DFT results

| Compound | Symmetry | System | Theory | Result | lab value |
|---|---|---|---|---|---|
| monoclinic barium trimolybdate | P21/c | - | r²SCAN | E_f -2.36 eV/atom | - |
| BiMgO3 | R3 | - | AFQMC on cohesion (with the RPA's size correction) | AFQMC atomization energy per atom 4.26 eV/atom; fraction of the cohesive energy due to electron correlation 54.3 % | - |
| trigonal ZrTaTe4 | P-3m1 | - | r²SCAN+rVV10 | E_f -0.70 eV/atom | - |
| orthorhombic MgFeCrO4 | Imma | - | r²SCAN+U+rVV10 | E_f -2.35 eV/atom | - |
| Na6OTe2 | Fm-3m | - | diffusion Monte Carlo on cohesion (with LDA's fixed nodes) | DMC cohesive energy 2.73 eV/atom | - |
| Mo2MnB2 | P4/mbm | (221) surface | r²SCAN | work function Φ 4.45 eV | - |
| spinel cadmium aluminum oxide | Fd-3m | - | AFQMC on cohesion (against r²SCAN) | AFQMC correction to the cohesive energy 0.02 eV/atom | - |
| tetragonal CeNi2Sn2 | P4/nmm | - | r²SCAN | crystal density 8.27 g cm⁻³; energy above the convex hull of competing phases 5 meV atom⁻¹; atomisation energy per atom 4.50 eV/atom; density of states at the Fermi energy 0.65 per eV per atom | - |
| tetragonal Hf2MoSi2 | P4/mbm | - | r²SCAN | net magnetic moment μ 0.00 Bohr magnetons per atom | - |
| CaPd3P2 | C2/m | - | r²SCAN | computed bandgap 0.00 eV | - |
| monoclinic Ag2HgSnTe2S2 | C2 | - | G0W0 from r²SCAN (with r²SCAN's spin-orbit coupling added) | computed Eg^dir (G0W0+SOC) 0.44 eV; computed Eg,dir − Eg (G0W0+SOC) 0.00 eV | - |
| orthorhombic SrCaSi | Pnma | - | r²SCAN | E_f -0.55 eV/atom | - |
| Sr2BN2Br | R-3m | - | HSE | computed Eg^dir 4.03 eV | - |
| tetragonal CuPdS2 (100) | P42/mmc | - | r²SCAN | surface energy σ 0.60 J m⁻² | - |
| rhombohedral magnesium zirconium trioxide | R3c | - | r²SCAN | bulk modulus 161 GPa | - |
| cubic YNi2 | Fd-3m | - | r²SCAN | E_f -0.37 eV/atom | - |
| low-temperature monoclinic BaBiO3 | P21/c | - | r²SCAN | average volume per atom 16.6 Å^3/atom | volume 16.36 Å³/atom (diffraction) |
| rhombohedral Fe6CoSi | R3m | - | r²SCAN | net magnetic moment μ 2.07 Bohr magnetons per atom | - |
| cubic La12Ni6Ga | Im-3 | - | r²SCAN | net magnetic moment μ 0.00 Bohr magnetons per atom | - |
| tetragonal Hf3Te2 | I4/mmm | - | r²SCAN+D4 | average volume per atom 25.2 Å^3/atom | - |
| tetragonal digallium pentatelluride | I4/m | - | r²SCAN+rVV10 | average volume per atom 31.5 Å^3/atom | - |
| CaN2 | I4/mmm | - | r²SCAN | computed bandgap 0.00 eV | - |
| Ag3PSe4 | Pmn21 | - | HSE | computed Eg^dir 1.54 eV; computed band-gap energy (incl. SOC) 1.40 eV | - |
| AlSi6P | R3m | - | r²SCAN | bulk modulus 90 GPa | - |